Computed values

Crystal, Space group, Case, Functional, Remark, Result, expt.
rhombohedral radium palladium fluoride RaPdF6, R-3m, -, HLE17, -, hole mass (harmonic mean over directions) 5.332 m_e, -
tetragonal ordered InZr0.5Ti0.5, P4mm, -, rev-vdW-DF2, -, density of states within about 0.2 eV of the Fermi level 0.876 states/eV per atom; mean Fermi velocity 3.093 10⁵ m/s, -
tetragonal Al3PAs2, I-4m2, -, PBEsol+D3(BJ), -, elastic constant C13 63.06 GPa; elastic constant C33 117.0 GPa; elastic constant C44 54.20 GPa; Poisson's ratio (Hill average) 0.283; Vickers hardness (empirical estimate) 6.250 GPa; longitudinal speed of sound in a polycrystal 6.377 km/s, -
trigonal barium osmium ruthenium oxide BaOsRuO6, P312, -, MACE-MPA-0 (machine-learned potential), -, elastic constant C44 24.45 GPa; Poisson's ratio (Hill average) 0.354; longitudinal speed of sound in a polycrystal 4.538 km/s; transverse speed of sound in a polycrystal 2.159 km/s; elastic Debye temperature 288.6 K, -
monoclinic cesium sodium lithium fluoride Cs2NaLi3F6, C2, -, PBEsol, -, formation energy -2.8 eV/atom, -
tetragonal CuAg2SbTe4, I-42m, -, HSE06, -, formation energy -0.1 eV/atom, -
tetragonal ordered In0.8Ga0.2As, I-4, -, HSEsol, -, computed smallest direct gap 0.401 eV, "In0.8Ga0.2As (alloy, zinc blende, F-43m): band gap 0.51 eV (film, 300 K, photoluminescence)"
B2CO, I-42d, -, DD-RSH-CAM, -, computed smallest direct gap 5.791 eV, -
orthorhombic titanium nickel palladium germanide Ti3Ni2PdGe3, Amm2, -, r2SCAN-L, -, volume 14 Å³/atom, -
tetragonal intermetallic V4NiZn, P4/mmm, -, BEEF-vdW, -, volume 13 Å³/atom, -
trigonal calcium osmium ruthenium oxide CaOsRuO6, P312, constrained to the SrOsRuO6 lattice, LAK, doubtful: the gap is so narrow that the bands may be crossed or inverted, computed band gap 0.1 eV, -
Zr4AlC2P, P-6m2, -, LDA, -, density of states within about 0.2 eV of the Fermi level 0.465 states/eV per atom, -
rhombohedral WSSe, R3m, -, r2SCAN+D3(BJ), -, lattice constant a 3.235 Å; lattice constant c 19.02 Å; density 8.523 g/cm³; mean distance to the nearest neighbour 2.449 Å; shortest distance from W to its first shell of neighbours 2.411 Å; longest distance from W to its first shell of neighbours 2.525 Å, -
Ra2TlTaO6, Fm-3m, -, r2SCAN, -, electron effective mass 0.34 m_e, -
Sr3Sc2O5Te, P4/mmm, -, MACE-MPA-0 (machine-learned potential), -, bulk modulus 83 GPa, -
tetragonal intermetallic MgLaSn, I4/mmm, -, PBEsol, -, lowest optical phonon at the zone centre (negative if imaginary) 62.16 cm⁻¹; resistivity from phonons at 300 K (in the basal plane) 55.01 μΩ cm; resistivity from phonons at 300 K (along c) 89.03 μΩ cm; electron-phonon coupling constant λ 0.319; electrons' mean free path at 300 K 5.089 nm, -
cubic intermetallic ScAlIn, F-43m, -, PBEsol, -, formation energy -0.1 eV/atom, -
tetragonal CuCaTeF, P4/nmm, +1.5% equibiaxial strain in (001), LAK, -, "energy relative to the unstrained cell 1.822 meV/atom; mean in-plane stress, positive in tension 1.237 GPa", -
trigonal PbGe3C2, P3m1, at 5 GPa, HSE06, without LO-TO splitting, highest zone-center phonon 717 cm-1, -
trigonal hafnium zirconium platinum sulfide HfZrPtS6, P3m1, +2.25% equibiaxial strain in (0001), PET-OMAD-S+D3(BJ) (machine-learned potential), -, volume 19 Å³/atom, -
tetragonal CuRbCs4O2Te, P4/mmm, -, HSE06, doubtful: it includes the strain energy of another functional's geometry, formation energy -1.1 eV/atom, -
monoclinic Cu2MgSiTe3Se, Cm, -, r2SCAN+SOC, doubtful, electron effective mass 0.36 m_e, -
Ag3NbSe4, P-43m, -, PBEsol, -, formation energy -0.4 eV/atom, -
trigonal Zn7CdS5Se3, P3m1, -, optB88-vdW, -, computed band gap 0.8 eV, -
orthorhombic Ni2PrSiGe, Cmcm, -, PET-OMat-S (machine-learned potential), not the ground state, bulk modulus 117 GPa, -
rhombohedral perovskite NiPrO3, -, -, HSE06, "doubtful: the run may have ended in a false, metastable or unconverged electronic or spin state", largest spin moment on one atom 1.561 μB, -
cubic CaSiO3 perovskite, Pm-3m, "(110) in-plane biaxial strain of +4.5%, no out-of-plane cell relaxation", B1WC, without LO-TO splitting, highest zone-center phonon 673 cm-1, -
rhombohedral intermetallic YPt2Al, R-3m, -, optB88-vdW, -, formation energy -1.2 eV/atom, -
cubic intermetallic WMnMoAl, F-43m, -, MACE-MPA-0 (machine-learned potential), -, longitudinal speed of sound in a polycrystal 5.294 km/s; transverse speed of sound in a polycrystal 2.742 km/s; elastic Debye temperature 375.6 K, -
cubic intermetallic Nb6RhAu, Pm-3, -, mBEEF, -, volume 17 Å³/atom, -
tetragonal cesium palladium bromide Cs2PdBr4, I4/mmm, -, PBEsol, -, volume 41 Å³/atom, -
cubic cesium sodium gallium bromide Cs2NaGaBr6, Fm-3m, -, r2SCAN+D3(BJ)-ATM, -, formation energy -1.7 eV/atom, -